Simulation summary

formula & space group & case & measured & method & remark & result \\
\hline
TiRh$_5$ & Cmmm, #65 & under uniaxial strain of +2% in the [001] direction & - & WC & - & D(E) averaged from about 0.2 eV below to about 0.2 eV above E$_F$ 1.111 states/eV per atom \\
BaS$_2$ & I4/mcm, #140 & ε$_{biax}$ = +1.5% in the (001) plane & unstrained BaS2 (C2/c): volume 29.04 Å³/atom (diffraction) & vdW-DF2 & - & V/N 30 Å³ per atom \\
CaYbCo$_4$Ge$_4$ & Cmmm, #65 & - & - & SCAN & - & D(E) averaged from about 0.4 eV below to about 0.4 eV above E$_F$ 0.427 states/eV per atom \\
InAl$_2$P$_3$ & Imm2, #44 & external pressure of 1 GPa & - & r2SCAN & - & lowest zone-center optical phonon frequency (negative if imaginary) 95.61 cm-1; κ$_l$,avg (300 K) 34.43 W m⁻¹ K⁻¹; Tr(κ$_L$)/3 at 300 K with zero isotopic mass variance 34.51 W m⁻¹ K⁻¹ \\
MgZn$_4$Te$_4$S & I-4, #82 & - & - & PBEsol & - & heat of formation -0.5 eV per atom \\
Ir5Ru3 & P4/mmm & - & - & LDA & doubtful: it includes the strain energy of another functional's geometry & heat of formation 0.0 eV per atom \\
ZnPtPd2 & P4/mmm & - & - & optB88-vdW & doubtful & average band velocity magnitude at E$_F$ 3.432 10⁵ m/s \\
Be4IrGa & F-43m & - & - & LDA & doubtful & electron effective mass m* 0.43 m_0 \\